Computed values

| Formula | Symmetry | System | Method | Computed minimum vertical band gap [eV] | measured |
|---|---|---|---|---|---|
| CdAg2GeS4(100) surface | I-42m, No. 121 | t_film = 13.9 Å | HSE12 | 2.139 | bulk CdAg2GeS4 (Pna21): band gap = 2.32 eV (UV/vis/NIR diffuse reflectance) |